DFT results

Compound & Symmetry & System & experiment & Functional & Remark & Result \\
\hline
Cu$_{7}$Pb & I4/mmm, no. 139 & - & - & DFT (LDA) & doubtful: it includes the strain energy of another functional's geometry & formation energy 0.19 eV/atom \\
Cs$_{2}$N$_{3}$Br & P4/mbm, no. 127 & - & - & DFT-HSE06 & doubtful & hole mass (harmonic mean over directions) 3.881 m_e \\
Pb$_{4}$CdS$_{2}$Te$_{3}$ & Cm, no. 8 & at 2 GPa & - & DFT-PBEsol & doubtful: the gap is so narrow that the bands may be inverted & hole mass (harmonic mean over directions) 0.176 m_e \\
K3BrI2 & Imm2 & - & - & DFT-PBEsol & doubtful & hole mass (harmonic mean over directions) 5.066 m_e \\
LaCrCl$_{2}$F$_{4}$ & I4/mmm, no. 139 & - & - & DFT-HSE06 & - & magnetic moment 0.38 μB/atom \\
PtNb2S6 & P1 & - & - & BEEF-vdW & - & density of states within about 0.4 eV of the Fermi level 0.390 states/eV per atom \\
NaLi$_{2}$AcP$_{2}$ & P$\bar{3}$m1, no. 164 & -1.6% uniaxial strain along [0001] & - & DFT-HSE06 & - & volume 19.9 Å³/atom \\
Sn$_{5}$GeN$_{8}$ & R$\bar{3}$m, no. 166 & - & - & DFT-PBEsol & - & electron effective mass 0.10 m_e \\
Mn$_{2}$PtPdNi$_{2}$ & P4/mmm, no. 123 & at 4 GPa & - & DFT (LDA) & - & density of states within about 0.2 eV of the Fermi level 1.283 states/eV per atom; spin polarisation near the Fermi level -14.46 %; largest spin moment on one atom 3.449 μB \\
In$_{2}$Ga$_{2}$STe$_{5}$ & Cm, no. 8 & - & - & DFT-HSE06 & - & formation energy -0.44 eV/atom \\
NbSe$_{2}$ & P6$_{3}$mc, no. 186 & -0.5% uniaxial strain along [11-20] & unstrained NbSe2 (P-6m2): volume 22.24 Å³/atom (diffraction) & r²SCAN+D3(BJ) & - & volume 21.8 Å³/atom \\
CdCu$_{7}$O$_{8}$ & P3m1, no. 156 & - & - & DFT-PBEsol & - & volume 11.6 Å³/atom \\